Simulation summary

W2Ta (P-3m1) was studied in DFT (PBE), where its product of resistivity and electron mean free path along the c direction equals 8.726 10⁻¹⁶ Ω m².

cubic BeO (#225) was studied in DFT (PBE), where its energy relative to wurtzite equals 488.2 meV/atom.

Within DFT (PBEsol), trigonal In₂AlN₃ (#156) (in the unit cell of Ga₂AlN₃) is found to have a directional harmonic mean hole mass ⟨1/mh*⟩⁻¹ of 0.336 mₑ.

TaNb2 (Fd-3m) (on the lattice of TaV2) was studied in r2SCAN meta-GGA, where its calculated Eg equals 0.00 eV.

zinc-blende LiI (F-43m) was studied in SCAN, where its volume equals 32.6 Å³/atom. Experiment gives LiI (Fm-3m) a volume of 27.00 Å³/atom (diffraction).

Within GLLB-SC, trigonal ordered In₀.₅Al₀.₅N (#156) is found to have a directional harmonic mean hole mass ⟨1/mh*⟩⁻¹ of 0.549 mₑ.

Within DFT (PBEsol), cubic ordered NaI₀.₇₅Cl₀.₂₅ (#221) is found to have a Debye temperature (elastic) of 178.8 K.

TiAl (P2/m) was studied in DFT (PBEsol), where its bulk modulus equals 118 GPa. In experiments on TiAl (γ, P4/mmm), the bulk modulus is 110 GPa (298 K).

Within DFT (PBE), rhombohedral ZnGeN₂ (#166) is found to have a Hill-averaged shear modulus GH of 75.54 GPa, an aggregate Young's modulus Y (VRH) of 199.2 GPa, a C11 of 390.0 GPa, a C12 of 105.4 GPa and a C13 of 70.61 GPa.

hexagonal Ta₂NbCN₂ (#187) was studied in DFT (PBEsol) (remark: without LO-TO splitting), where its maximum zone-center phonon frequency (no LO-TO splitting) equals 691 cm^-1.

Within DFT (PBE), hexagonal TiB₂ (under 1.5 GPa pressure) is found to have a product of resistivity and electron mean free path along the c direction of 28.82 10⁻¹⁶ Ω m².

Within PET-OMAD-S (machine-learned potential), trigonal InAlPSb (#156) is found to have a lowest ω_opt(Γ) (< 0 if imaginary) of 41.10 cm^-1.

CrB-type NbB ([010], [001] shear strain component = +3.38%) was studied in DFT (PBEsol), where its ρ(300 K) equals 9.1 uOhm cm. When unstrained NbB (CrB type, Cmcm) is measured, the resistivity is 64.5 μΩ cm (ceramic, hot-pressed).

Within PET-OMAD-S (machine-learned potential), tetragonal Ca₂Sb (#139) is found to have a C44 of 23.36 GPa, a ν_VRH of 0.201, a longitudinal acoustic velocity (polycrystalline average) of 4.409 km/s, a shear sound speed (polycrystalline) of 2.696 km/s and a Debye temperature (elastic) of 283.9 K.

cubic BaSnO₃ (#221) (under 20 GPa pressure) was studied in PET-OMAD-S (machine-learned potential), where its bulk modulus equals 242 GPa. As measured, BaSnO3 (Pm-3m) at ambient pressure has a bulk modulus of 145.87 GPa (ceramic, 298 K, 95% dense, derived from measured E and G).

CdZn2Sb2 (P-3m1) was studied in PW91, where its average DOS within approximately ±0.2 eV of the Fermi level equals 0.260 states/eV per atom.

Within DFT (PBE), tetragonal Al₃P₂As (#119) (remark: doubtful: it includes the strain energy of another functional's geometry) is found to have an E_f of -0.58 eV per atom.

Within PET-MAD-S 1.6 (machine-learned potential), ScGaAlN3 (P3m1) is found to have an E_f of -1.26 eV per atom.

Within WC, tetragonal PdAuSn (#139) is found to have an average DOS within approximately ±0.2 eV of the Fermi level of 0.451 states/eV per atom.

3R-CuAlO₂ (under 8 GPa pressure) was studied in DFT (PBEsol), where its Hill-averaged shear modulus GH equals 84.37 GPa, its aggregate Young's modulus Y (VRH) equals 223.9 GPa, its C11 equals 347.8 GPa, its C12 equals 97.15 GPa and its C13 equals 117.3 GPa.

Within GW (G0W0 from PBEsol), KF (Fm-3m) is found to have a calculated Eg of 9.87 eV. Experiment gives it a band gap of 10.7 eV (rocksalt).

trigonal TaWC (#156) was studied in PET-OMAD-S (machine-learned potential) (remark: without LO-TO splitting), where its maximum zone-center phonon frequency (no LO-TO splitting) equals 672 cm^-1.

tetragonal NaFeAs (#129) was studied in DFT (PBEsol) (remark: without LO-TO splitting), where its maximum zone-center phonon frequency (no LO-TO splitting) equals 313 cm^-1. In the lab, it shows a highest zone-centre phonon of 281 cm⁻¹ (single crystal, polarised Raman scattering).

Within r2SCAN meta-GGA, rhombohedral KYSe₂ (#166) is found to have a volume of 29.1 Å³/atom.